Sr$_2$SnPtO$_6$ (Fm$\bar{3}$m, No. 225)
functional: r2SCAN
remark: doubtful: two programs disagree under PBEsol
n(589 nm): 2.426

Hf$_4$N$_3$ (C2/m, No. 12)
functional: HSE06
DOS within ~0.2 eV of E$_F$: 0.295 states/eV per atom

C$_6$Cl$_8$O$_4$ (P$\bar{1}$, No. 2)
functional: rVV10
calculated band-gap energy: 2.33 eV

Rb$_2$CdTiO$_4$ (I$\bar{4}$, No. 82), cell parameters taken from K$_2$CdTiO$_4$
functional: r2SCAN
G$_{Hill}$: 9.29 GPa
polycrystalline Young's modulus (Hill): 26.54 GPa
elastic tensor component C$_{11}$: 131.6 GPa
elastic tensor component C$_{12}$: 65.23 GPa
elastic tensor component C$_{13}$: 64.42 GPa

AgZn$_5$ (Cmmm, No. 65), -2.25% strain applied along the [010] axis
functional: MACE-MPA-0 (machine-learned potential)
elastic strain energy: 1.379 meV/atom
uniaxial stress (+ tensile, − compressive): -1.234 GPa

2H-molybdenum ditelluride, [1$\bar{1}$00]–[0001] shear strain: +4.5%
functional: r²SCAN+rVV10
elastic strain energy: 2.802 meV/atom
stress in shear: 0.715 GPa

Rh$_4$AuPb$_3$ (P4/mmm, No. 123)
functional: r²SCAN+rVV10
DOS within ~0.2 eV of E$_F$: 0.390 states/eV per atom

ZnO (zinc oxide) (P3m1, No. 156), (0001)-plane biaxial strain: +2.4%
functional: r²SCAN+D3(BJ)
directional harmonic mean hole mass ⟨1/m$_h$*⟩⁻¹: 0.548 m0
measured: unstrained ZnO (P63mc): hole mass 0.59 m_e (overall value)

C2H4N2S2 (P21/c), at 1 GPa
functional: HSE06+D3(BJ)
calculated band-gap energy: 3.21 eV

Co$_2$ZrSi$_2$ (I4/mmm, No. 139)
functional: MS1
cell volume per atom: 13.2 Å^3/atom

La$_2$BiAs (P4/mmm, No. 123)
functional: r²SCAN-L
DOS within ~0.2 eV of E$_F$: 0.068 states/eV per atom

CdGa$_4$Sb$_4$S (R3m, No. 160), +0.8% strain applied along the [11$\bar{2}$0] axis
functional: HSE06
average Poisson strain: -0.185 %

Ta$_4$GaB (P4/mcc, No. 124)
functional: rSCAN
remark: doubtful: it includes the strain energy of another functional's geometry
ΔH$_f$: -0.48 eV atom⁻¹

InAlBi2 (Amm2)
functional: PBEsol
ΔH$_f$: 0.09 eV atom⁻¹

In$_4$AlN$_4$Sb (R3m, No. 160), (0001)-plane biaxial strain: -1%
functional: r2SCAN
DOS within ~0.2 eV of E$_F$: 0.139 states/eV per atom
elastic strain energy: 2.602 meV/atom
average in-plane stress (tensile positive): -2.302 GPa

RhPtNiGa (F-43m)
functional: LDA
remark: without LO-TO splitting
highest Γ-point phonon frequency: 219 cm-1

C$_5$FeTe$_5$ (C2/c, No. 15)
functional: rVV10
frequency of the lowest Γ-point optical mode (negative values denote imaginary frequencies): 12.26 cm-1

Ag$_2$CdSnSSe$_3$ (Amm2, No. 38)
functional: r2SCAN
cell volume per atom: 27.3 Å^3/atom

CdZn$_3$SiO$_6$ (R3m, No. 160)
functional: SevenNet-l3i5 (machine-learned potential)
remark: without LO-TO splitting
highest Γ-point phonon frequency: 649 cm-1

FeBiO$_3$ (Pm$\bar{3}$m, No. 221)
functional: r2SCAN
remark: not the ground state
largest on-site spin moment: 3.887 μ_B
measured: FeBiO3 (R3c): ordered moment 3.9 μB (for Fe, give or take 0.2, including the spin that spreads onto neighbouring oxygen, at 5 K, by inelastic neutron scattering, on a single crystal)

CaTiCl$_6$ (R$\bar{3}$, No. 148)
functional: PBEsol
remark: doubtful
electron effective mass: 2.43 m0

CoN (cobalt mononitride) (P6$_3$mc, No. 186)
functional: MS-PBEl
cell volume per atom: 9.5 Å^3/atom

GeO$_2$ (germanium dioxide) (C2/m, No. 12), -0.5% strain applied along the [001] axis
functional: vdW-DF2
calculated band-gap energy: 3.42 eV
measured: unstrained GeO2 (rutile, P42/mnm): optical gap 5.35 eV (direct-allowed transition)

CsErCdTe$_3$ (Cmcm, No. 63), +1.5% strain applied along the [001] axis
functional: PBEsol
calculated band-gap energy: 0.00 eV